First-principles data

Compound; Space group; Method; Average volume per atom [Å³/atom]; expt.
PtSr₂Ba; Cc, no. 9; r²SCAN; 45.1; -
Mg8Ni2In3; Cmmm; r²SCAN; 21.1; -
Al₃Au₄Mg; I4/mmm, no. 139; r²SCAN; 16.4; -
BeHgS₂; Pmn2₁, no. 31; r²SCAN; 19.3; -
Nb₂TiSb; P4₂/mmc, no. 131; r²SCAN; 18.2; -
Ga₅PdLa; P4/mmm, no. 123; r²SCAN; 19.9; -
Ga₃Rh; P4₂/mnm, no. 136; r²SCAN; 17.3; Ga3Rh (Cmc21): volume = 15.56 Å³/atom (diffraction)
SnSi₂S₆; C2/c, no. 15; r²SCAN; 24.0; -
MoTlCl₅; P-1, no. 2; r²SCAN+U+rVV10; 25.8; -
AgBSe₂; Cm, no. 8; r²SCAN+rVV10; 23.4; -
GaZn₃Pt₄Sr₂; P-4m2, no. 115; r²SCAN; 19.5; -
RbAuSe2S; C2/c; r²SCAN+rVV10; 28.9; -
SmPd3S4; Pm-3n; r²SCAN; 18.9; -
NiV₆Sb; Pm-3, no. 200; r²SCAN; 13.8; -
ZnRh₄V₃; Pmma, no. 51; r²SCAN; 13.5; -
Nd₃Ba₃NaSi₆O₂₀; Ama2, no. 40; r²SCAN; 15.3; -
Ti₂PdBa₄O₁₀; Cmce, no. 64; r²SCAN; 14.9; -
Hg₂HF₅; Cmcm, no. 63; r²SCAN; 17.9; -
AuZnCuO₄; Imma, no. 74; r²SCAN+U; 12.9; -
NiSc6Se5; C2/m; r²SCAN; 20.4; -
W₂UAg₂O₁₀; Pnma, no. 62; r²SCAN; 13.5; volume = 13.56 Å³/atom (diffraction)
Sc3Ru2Cu; P4/mmm; r²SCAN; 16.6; -
GaAg₄Ca; F-43m, no. 216; r²SCAN; 19.9; -
MgAs₂I₈; P-1, no. 2; r²SCAN+rVV10; 36.9; -